Simulation summary

face-centered cubic Ir by DFT (PBE) → density of states within about 0.2 eV of the Fermi energy 0.947 states/eV per atom, mean Fermi velocity ⟨vF⟩ 7.732 10⁵ m/s, G_VRH 232.1 GPa, modulus of elasticity (Hill average) 573.4 GPa, stiffness matrix element C11 607.6 GPa, stiffness matrix element C12 238.2 GPa [measured: shear modulus = 220.6 GPa, Young's modulus = 530 GPa, C11 = 580 GPa (single crystal, 300 K), C12 = 242 GPa (single crystal, 300 K)]
monoclinic CoNi3Ge2Si2 [Pm, #6], +0.5% [001] uniaxial strain by WC → density of states within about 0.2 eV of the Fermi energy 0.310 states/eV per atom
cubic HfFe2 [Fd-3m, #227] by DFT (PBEsol) → density of states within about 0.2 eV of the Fermi energy 0.770 states/eV per atom, spin polarization near the Fermi level -1.60 %, largest local magnetic moment (spin contribution) 1.769 Bohr magnetons
SnSiGe2 [R3m], +1% biaxial strain in the (0001) plane by DFT (PBE) → density of states within about 0.2 eV of the Fermi energy 0.055 states/eV per atom, energy relative to the unstrained structure 1.900 meV per atom, average of the two in-plane principal stresses (tension taken as positive) 1.266 GPa
cubic La3Al [Pm-3m, #221] by DFT-LDA → density of states within about 0.2 eV of the Fermi energy 1.238 states/eV per atom, mean Fermi velocity ⟨vF⟩ 3.491 10⁵ m/s
tetragonal TiO [P42/mmc, #131], under an applied pressure of 10 GPa by DFT-LDA (remark: doubtful) → density of states within about 0.2 eV of the Fermi energy 0.639 states/eV per atom
trigonal SnTaS2Se2 [P3m1, #156] by TPSS → density of states within about 0.2 eV of the Fermi energy 0.460 states/eV per atom
L11 PtPd [R-3m] by DFT (PBEsol) → density of states within about 0.2 eV of the Fermi energy 1.837 states/eV per atom, mean Fermi velocity ⟨vF⟩ 3.492 10⁵ m/s